DFT-r2SCAN gives Na3Ti2O10P2F [No. 42] a mean atomic volume of 12.1 Å³/atom. DFT-r2SCAN predicts that Ni2LaP2 [No. 129] has a mean atomic volume of 15.4 Å³/atom. As measured, Ni2LaP2 (I4/mmm) has a volume of 15.47 Å³/atom (diffraction). r2SCAN+U gives PuUBa2O6 [No. 87] a mean atomic volume of 17.2 Å³/atom. DFT-r2SCAN gives Ga7AuLa2 [No. 99] a mean atomic volume of 20.5 Å³/atom. DFT-r2SCAN predicts that Cd4Ca [No. 71] has a mean atomic volume of 24.1 Å³/atom. r2SCAN+rVV10 gives AgYCaTe2S [No. 63] a mean atomic volume of 26.2 Å³/atom. r2SCAN+rVV10 predicts that BiCe3Rb4Te8 [No. 166] has a mean atomic volume of 39.4 Å³/atom. r2SCAN+rVV10 gives NbFe2Te3 [No. 11] a mean atomic volume of 24.1 Å³/atom. DFT-r2SCAN predicts that ErTbCF2 [No. 156] has a mean atomic volume of 14.4 Å³/atom. r2SCAN+U predicts that V2PaCeO8 [No. 5] has a mean atomic volume of 11.9 Å³/atom. r2SCAN+rVV10 predicts that NpLa2Na3S6 [No. 12] has a mean atomic volume of 24.6 Å³/atom. r2SCAN+rVV10 predicts that C2H10O3S [No. 14] has a mean atomic volume of 8.8 Å³/atom. Experimentally, it has a volume of 9.62 Å³/atom (175 K, diffraction).